Computed values

DFT-r2SCAN run on CaMgMo2N4 (P-3m1) finished: net moment = 0.00 μB per atom
DFT-r2SCAN run on tetragonal Bi2ZnO6 (P4_2/mnm) finished: density = 8.35 g/cm³, energy above competing phases = 48 meV/atom, cohesive energy = 3.62 eV/atom, states at Fermi level = 0.04 per eV per atom
DFT-PBE run on perovskite SrIrO3 (Pnma) finished: density = 8.65 g/cm³, energy above competing phases = 48 meV/atom, cohesive energy = 5.24 eV/atom, states at Fermi level = 0.76 per eV per atom
r2SCAN+D4 run on orthorhombic SiNBr (Pca2_1) finished: net moment = 0.00 μB per atom
DFT-r2SCAN run on triclinic LiSClO3 (P1) finished: net moment = 0.00 μB per atom
r2SCAN+rVV10 run on orthorhombic TlAgS2 (Pna2_1) finished: net moment = 0.00 μB per atom
r2SCAN+U run on cubic Rb2TlCrF6 (Fm-3m) finished: net moment = 0.00 μB per atom
DFT-r2SCAN run on monoclinic Ca2RhNbO6 (P2_1/c) finished: net moment = 0.00 μB per atom
DFT-r2SCAN run on CsK4Br5 (Pmma) finished: volume = 45.6 Å³ per atom
DD-r2SCANH with spin-orbit coupling run on Pt2SBr2 (I-4m2) finished: calculated band gap = 1.80 eV
r2SCAN+U+rVV10 run on Cs3CoO3I (P-1) finished: density = 4.67 g/cm³
r2SCAN+U run on rhombohedral Co3SnO6 (R3) finished: energy of formation = -1.36 eV per atom
DFT-PBE run on trigonal Cs2TeO3 (cesium tellurite) (P-3m1) finished: volume = 28.4 Å³ per atom
DFT-r2SCAN run on Gd4C2NF (R3m) (remark: the magnetic order is undecided) finished: net moment = 3.50 μB per atom
r2SCAN+rVV10 run on rhombohedral LiScS2 (R-3m) finished: density = 2.72 g/cm³, energy above competing phases = -90 meV/atom, cohesive energy = 5.04 eV/atom
DFT-r2SCAN run on GdCo3B2 (P6/mmm) finished: volume = 10.8 Å³ per atom [expt.: volume = 11.15 Å³/atom (diffraction)]
DFT-PBE run on hexagonal Ba3TiTe5 (P6_3/mcm) finished: net moment = 0.00 μB per atom
DFT-PBE run on tetragonal NdBi2O4I (P4/mmm) finished: density = 7.91 g/cm³, energy above competing phases = -66 meV/atom
DFT-HSE06 run on BaTiS3 (R-3m) finished: calculated band gap = 0.31 eV [expt.: BaTiS3 (hexagonal room-temperature phase, P63cm): band gap = 0.3 eV (300 K, scanning tunnelling spectroscopy)]
DFT-r2SCAN run on cubic Tl2MgO4 (Fd-3m) finished: energy of formation = -1.32 eV per atom
r2SCAN+rVV10 run on orthorhombic Ba2TaIrSe6 (Pnnm) finished: net moment = 0.00 μB per atom
DFT-r2SCAN run on orthorhombic MnRuAl (Cmmm) finished: largest atomic moment = 3.41 μB, magnetisation = 0.02 T, size of the spin polarisation at Fermi level = 61 %, lead of parallel spins over the best other order = -230 meV per magnetic atom
r2SCAN+rVV10 run on NaNi2TeO6 (C2) finished: density = 4.80 g/cm³, energy above competing phases = 31 meV/atom, cohesive energy = 4.37 eV/atom
DFT-PBE run on cubic KCeHg4 (F-43m) finished: net moment = 0.00 μB per atom
r2SCAN+rVV10 run on trigonal In3CrTe5 (P3m1) (remark: the magnetic order is undecided) finished: largest atomic moment = 3.31 μB, magnetisation = 0.12 T, lead of parallel spins over the best other order = 0.0 meV per magnetic atom
DFT-PBEsol run on hexagonal CaAuP (P6_3/mmc) finished: calculated band gap = 0.00 eV
DFT-r2SCAN run on cubic ScFeCo4 (F-43m) finished: largest atomic moment = 3.18 μB, magnetisation = 1.37 T, size of the spin polarisation at Fermi level = 75 %, lead of parallel spins over the best other order = 140.1 meV per magnetic atom
DFT-HSE06 run on RaCaSn (Pnma) finished: calculated least direct gap = 0.72 eV
diffusion Monte Carlo on cohesion (with LDA's fixed nodes) run on LiZnN (F-43m) finished: cohesive energy by diffusion Monte Carlo = 3.06 eV per atom
DFT-r2SCAN run on orthorhombic Sr5PdCd2 (Fmmm) finished: density = 4.36 g/cm³, cohesive energy = 2.25 eV/atom, states at Fermi level = 0.65 per eV per atom
DFT-r2SCAN run on tetragonal LiBeP (P4/nmm) finished: energy of formation = -0.67 eV per atom
r2SCAN+rVV10 run on monoclinic La(OH)3·H2O (Pm) finished: net moment = 0.00 μB per atom